First-principles data

Cs2O8IBr (space group I-4m2), +0.5% biaxial strain in the (001) plane; r2SCAN; unit-cell edge length a 5.904 Å; unit-cell edge length c 14.71 Å; calculated density 3.889 g cm⁻³; average nearest-neighbor distance 1.938 Å; shortest bond length from I to its first coordination sphere 1.774 Å; longest I–X distance (X = first-shell neighbor) 1.774 Å
TiMoS3Te (space group #156); r2SCAN+rVV10; unit-cell edge length a 3.350 Å; unit-cell edge length c 12.53 Å; calculated density 5.015 g cm⁻³; average nearest-neighbor distance 2.477 Å
antiperovskite Co3InN; r2SCAN; unit-cell edge length a 3.821 Å; calculated density 9.096 g cm⁻³; average nearest-neighbor distance 2.069 Å; mean nearest-neighbour (NN) distance of nitrogen for a coordination number of 6 1.911 Å; vs lab value: a = 3.854 Å (powder diffraction)
I2Br (space group #5), +3% uniaxial deformation along [010]; r2SCAN+D3(BJ); unit-cell edge length a 7.007 Å; b-axis length 5.734 Å; unit-cell edge length c 12.56 Å; calculated density 4.516 g cm⁻³; average nearest-neighbor distance 2.760 Å; shortest bond length from Br to its first coordination sphere 2.716 Å
chalcopyrite MgSiAs2 (space group I-42d); r2SCAN; unit-cell edge length a 5.917 Å; unit-cell edge length c 10.69 Å; calculated density 3.590 g cm⁻³; average nearest-neighbor distance 2.424 Å; shortest bond length from As to its first coordination sphere 2.359 Å; longest As–X distance (X = first-shell neighbor) 2.617 Å; vs lab value: a = 5.908, c = 10.6 Å
BaCu2O2 (space group #141), external pressure of 6 GPa; r2SCAN; unit-cell edge length a 5.540 Å; unit-cell edge length c 10.01 Å; calculated density 6.408 g cm⁻³; average nearest-neighbor distance 1.971 Å; shortest bond length from O to its first coordination sphere 1.821 Å; longest O–X distance (X = first-shell neighbor) 1.821 Å; vs lab value: BaCu2O2 (I41/amd) at ambient pressure: a = 5.722, c = 10.064 Å (diffraction)
TaVPt2 (space group #123); r2SCAN; unit-cell edge length a 2.736 Å; unit-cell edge length c 4.026 Å; calculated density 17.14 g cm⁻³; average nearest-neighbor distance 2.736 Å; mean nearest-neighbour (NN) distance of vanadium for a coordination number of 12 2.773 Å; mean nearest-neighbour (NN) distance of tantalum for a coordination number of 12 2.773 Å
ordered Zr0.5Ti1.5N (space group #74), external pressure of 2 GPa; r2SCAN; unit-cell edge length a 6.176 Å; b-axis length 6.974 Å; unit-cell edge length c 7.317 Å; calculated density 5.540 g cm⁻³; average nearest-neighbor distance 2.098 Å; shortest bond length from Zr to its first coordination sphere 2.179 Å